DFT results

FrMnInF6 (Imma) / r2SCAN+U / cell volume per atom: 18 Å³ per atom
LaNi3Si2 (P63/mmc) / r2SCAN meta-GGA / cell volume per atom: 15 Å³ per atom
AlFeKH₆ (P312, No. 149) / r2SCAN meta-GGA / cell volume per atom: 10 Å³ per atom
SrRhIrSi2 (I-4m2) / r2SCAN meta-GGA / cell volume per atom: 18 Å³ per atom
Tl2CaPbBr6 (P21/c) / r2SCAN+rVV10 / cell volume per atom: 34 Å³ per atom
PdF₅ (C2/c, No. 15) / r2SCAN+rVV10 / cell volume per atom: 12 Å³ per atom
Ca2YNi6Zn9 (P6/mmm) / r2SCAN meta-GGA / cell volume per atom: 15 Å³ per atom
Cu₂CoMn₃P₆O₂₄ (P1, No. 1) / r2SCAN+U / cell volume per atom: 12 Å³ per atom
Au5ZnAl2 (C2/c) / r2SCAN meta-GGA / cell volume per atom: 18 Å³ per atom
Sr3LaMn2W2O12 (P1) / r2SCAN+U / cell volume per atom: 13 Å³ per atom
Ni₆HfSb (P4/mmm, No. 123) / r2SCAN meta-GGA / cell volume per atom: 13 Å³ per atom
BiMnO₅P (P1̄, No. 2) / r2SCAN+U / cell volume per atom: 13 Å³ per atom [measured: BiMnO5P (P21/c): volume = 13.35 Å³/atom (diffraction)]